La$_3$YS$_6$ [No. 156] was studied in r2SCAN meta-GGA, where its lattice parameter a equals 4.585 Å, its cell length c equals 14.31 Å, its crystallographic density D$_x$ equals 4.448 g/cm3 and its mean nearest-neighbour distance equals 2.837 Å.
Within r2SCAN meta-GGA, Ga2AlPSb2 [P3m1] (+0.75% uniaxial strain along [1-100]) is found to have a lattice parameter a of 4.213 Å, a cell length c of 10.29 Å, a crystallographic density D$_x$ of 4.651 g/cm3, a mean nearest-neighbour distance of 2.511 Å, a shortest center-to-vertex distance in the P coordination polyhedron of 2.360 Å and a d$_{max}$ from P to its first coordination shell of 2.530 Å.
Within DFT (PBEsol), PtAu3 [C2/m] is found to have a lattice parameter a of 4.925 Å, a unit cell dimension b of 2.844 Å, a cell length c of 9.529 Å, a crystallographic density D$_x$ of 19.85 g/cm3, a mean nearest-neighbour distance of 2.833 Å and a mean nearest-neighbour (NN) distance of platinum for a coordination number of 12 of 2.838 Å.
Sc$_6$Al$_2$CN [No. 225] ([111] axis strained uniaxially by +1.2%) was studied in r2SCAN meta-GGA, where its lattice parameter a equals 8.927 Å, its crystallographic density D$_x$ equals 3.266 g/cm3, its mean nearest-neighbour distance equals 2.409 Å, its shortest center-to-vertex distance in the Sc coordination polyhedron equals 2.224 Å, its d$_{max}$ from Sc to its first coordination shell equals 2.240 Å and its avg. transverse strain ε$_T$ equals -0.206 %.
InAl4P5 [R3m] (+0.5% biaxial strain in the (0001) plane) was studied in r2SCAN meta-GGA, where its lattice parameter a equals 3.947 Å, its cell length c equals 48.07 Å, its crystallographic density D$_x$ equals 2.900 g/cm3, its mean nearest-neighbour distance equals 2.381 Å, its shortest center-to-vertex distance in the In coordination polyhedron equals 2.485 Å and its d$_{max}$ from In to its first coordination shell equals 2.552 Å.
ZnAs [Pbca] was studied in r2SCAN meta-GGA, where its lattice parameter a equals 5.677 Å, its unit cell dimension b equals 7.240 Å, its cell length c equals 7.561 Å, its crystallographic density D$_x$ equals 5.997 g/cm3, its mean nearest-neighbour distance equals 2.447 Å and its shortest center-to-vertex distance in the As coordination polyhedron equals 2.426 Å. In experiments on ZnAs (Pbca), a = 5.673, b = 7.275, c = 7.557 Å (300 K, diffraction, on the paper's own axes).
Within r2SCAN meta-GGA, PtAg$_3$ [No. 221] is found to have a lattice parameter a of 4.051 Å, a crystallographic density D$_x$ of 12.96 g/cm3, a mean nearest-neighbour distance of 2.865 Å and a mean nearest-neighbour (NN) distance of silver for a coordination number of 12 of 2.865 Å.
BaPbWO$_6$ [No. 149] was studied in r2SCAN meta-GGA, where its lattice parameter a equals 5.539 Å, its cell length c equals 5.587 Å, its crystallographic density D$_x$ equals 6.984 g/cm3, its mean nearest-neighbour distance equals 2.046 Å, its shortest center-to-vertex distance in the O coordination polyhedron equals 1.930 Å and its d$_{max}$ from O to its first coordination shell equals 2.168 Å.
Within r2SCAN meta-GGA, LiYPdSi [No. 216] is found to have a lattice parameter a of 6.435 Å, a crystallographic density D$_x$ of 5.741 g/cm3 and a mean nearest-neighbour distance of 2.787 Å.
Ba$_3$FeBi$_2$O$_9$ [No. 164] was studied in r2SCAN meta-GGA, where its lattice parameter a equals 5.943 Å, its cell length c equals 7.306 Å, its crystallographic density D$_x$ equals 7.653 g/cm3, its mean nearest-neighbour distance equals 2.249 Å, its shortest center-to-vertex distance in the Fe coordination polyhedron equals 2.015 Å and its d$_{max}$ from Fe to its first coordination shell equals 2.015 Å.
La$_3$LuO$_6$ [No. 156] was studied in HSE06 hybrid DFT, where its lattice parameter a equals 3.844 Å, its cell length c equals 12.08 Å, its crystallographic density D$_x$ equals 7.387 g/cm3, its mean nearest-neighbour distance equals 2.351 Å, its shortest center-to-vertex distance in the Lu coordination polyhedron equals 2.164 Å and its d$_{max}$ from Lu to its first coordination shell equals 2.260 Å.
Within r2SCAN meta-GGA, Zr2Pt2GaSb [I-42d] is found to have a lattice parameter a of 6.292 Å, a cell length c of 12.56 Å, a crystallographic density D$_x$ of 10.20 g/cm3, a mean nearest-neighbour distance of 2.684 Å, a shortest center-to-vertex distance in the Pt coordination polyhedron of 2.664 Å and a d$_{max}$ from Pt to its first coordination shell of 2.784 Å.